* BeCu2Cl4 (space group I-42m): GFN1-xTB (tight binding) second-order elastic constant C33 46.59 GPa, second-order elastic constant C44 14.21 GPa, Poisson's ratio (Voigt–Reuss–Hill average) 0.366, longitudinal wave speed c_L in a polycrystal 3.930 km/s, isotropic aggregate V_S 1.807 km/s, θ_D from elastic constants 218.2 K
* Li2MgZnBi2 (space group P-4m2), on the lattice of Li2MgZnSb2: r²SCAN calculated E_g 0.49 eV
* ordered Sn0.5Ge0.5S0.25Se0.75 (space group R3m), +1.5% [11-20] uniaxial strain: MACE-MPA-0 (machine-learned potential) (remark: doubtful: it relaxed to a cell whose proportions differ from the given one's by over 8%) mean atomic volume 25.1 A^3/atom
* Sc4Sb3Se (space group Pm-3m): HSE06 density of states N(E) averaged over approximately E_F ± 0.2 eV 0.237 states/eV per atom
* ScBiAs2O8 (space group Pnc2): PBEsol direction-averaged optical dielectric constant 5.037, orientationally averaged refractive index in the long-wavelength limit 2.244
* FeNi2Cu (space group P4/mmm): PBEsol (remark: without LO-TO splitting) top zone-centre optical mode 299 cm^-1
* Hf2ZrCN2 (space group I4/mmm): LDA density of states N(E) averaged over approximately E_F ± 0.2 eV 0.241 states/eV per atom
* MgPbBeSnTe4 (space group P2/m): SG4 E_f -0.29 eV per atom
* ordered Mo0.25W0.75O3 (space group P4): r²SCAN mean atomic volume 13.5 A^3/atom
* cubic indium(III) nitride: r²SCAN (remark: without LO-TO splitting) top zone-centre optical mode 459 cm^-1; vs experiment: InN (F-43m): highest zone-centre phonon 457 cm⁻¹ (film, Raman scattering)
* YAlSe3 (space group P3m1): r2SCAN+D3(BJ) ρ 4.420 g/cm^3, average nearest-neighbor distance ⟨d_NN⟩ 2.521 angstrom, lattice parameter a 3.994 angstrom, cell length c 9.592 angstrom, average of the 4 shortest interatomic distances from the Al site 2.449 angstrom
* SbInO3 (space group Pna21): PBEsol conduction-band effective mass 1.52 mₑ
* HfIn3 (space group Fmmm): rev-vdW-DF2 density of states N(E) averaged over approximately E_F ± 0.4 eV 0.373 states/eV per atom
* Mn2FeCoAl8 (space group I4/mmm): AM05 density of states N(E) averaged over approximately E_F ± 0.4 eV 0.572 states/eV per atom, spin polarization ratio near the Fermi energy -27.54 %, largest atomic spin magnetic moment 0.965 μB
* AgAlSe2 (space group R-3m): PBEsol wavenumber of the lowest-lying optical phonon at the Brillouin zone centre (negative if imaginary) 50.34 cm^-1, direction-averaged optical dielectric constant 8.235, orientationally averaged refractive index in the long-wavelength limit 2.870; vs experiment: AgAlSe2 (chalcopyrite, I-42d): refractive index 2.47
* Rb2Li2PtO4 (space group C2/m): PBEsol Voigt–Reuss–Hill shear modulus 40.18 GPa, Hill-averaged Young's modulus 102.3 GPa, Poisson's ratio (Voigt–Reuss–Hill average) 0.273, longitudinal wave speed c_L in a polycrystal 4.488 km/s, isotropic aggregate V_S 2.506 km/s
* LaCu4In (space group F-43m), biaxial ε_∥ = -1%, (001) plane: r²SCAN (remark: without LO-TO splitting) top zone-centre optical mode 220 cm^-1
* YCuSe2 (space group R-3m): PBEsol+U hole effective mass m_h* harmonically averaged over directions 0.430 mₑ, second-order elastic constant C11 58.81 GPa, second-order elastic constant C12 26.98 GPa, second-order elastic constant C13 44.44 GPa, second-order elastic constant C33 155.6 GPa
* 3R-MoTe2 (space group R3m), at 6 GPa: r2SCAN+rVV10 lattice parameter a 3.474 angstrom, cell length c 19.97 angstrom, ρ 8.382 g/cm^3, average nearest-neighbor distance ⟨d_NN⟩ 2.693 angstrom, distance from tellurium to the closest atom in its first coordination shell 2.692 angstrom, longest center-to-vertex distance in the Te coordination polyhedron 2.696 angstrom; vs experiment: MoTe2 (hexagonal, P63/mmc) at ambient pressure: density 7.7 g/cm³ (298 K)
* SrMgS2O8 (space group P-3m1): HSE06 calculated E_g 7.70 eV
* TaNb2TiN4 (space group P3m1): PBEsol E_f -1.40 eV per atom
* SrCaAuZn (space group Amm2): PBEsol (remark: without LO-TO splitting) top zone-centre optical mode 167 cm^-1
* Ca2WO5 (space group C2): r²SCAN static ε_r 9.3
* ScHfSb (space group P4/nmm): HSEsol+SOC mean atomic volume 22.2 A^3/atom
* SrPdPt2O6 (space group Cmmm), biaxial ε_∥ = +3%, (100) plane: SOGGA mean atomic volume 12.5 A^3/atom
* CaAg2SeTe (space group P3m1), with the lattice vectors of SrAg2SeTe: HSE03 calculated direct gap E_g,dir 0.961 eV
* MgScPt (space group Cmcm), biaxial ε_∥ = -1.5%, (001) plane: r²SCAN wavenumber of the lowest-lying optical phonon at the Brillouin zone centre (negative if imaginary) 69.02 cm^-1
* SrCaNCl (space group R3m): MGGAC calculated E_g 2.61 eV
* Pb3MoO6 (space group R-3): PET-OMat-S (machine-learned potential) mean atomic volume 17.0 A^3/atom
* TiMoZnAl (space group Pmmm): LDA density of states N(E) averaged over approximately E_F ± 0.2 eV 0.525 states/eV per atom, average Fermi velocity 4.121 10⁵ m/s
* MgY3N (space group Pm-3m), biaxial ε_∥ = -3%, (001) plane: r²SCAN mean atomic volume 22.3 A^3/atom
* alpha-lead monoxide, biaxial ε_∥ = -1.5%, (110) plane: optB88-vdW calculated E_g 1.25 eV; vs experiment: unstrained PbO (litharge (α, tetragonal), P4/nmm): band gap 1.9 eV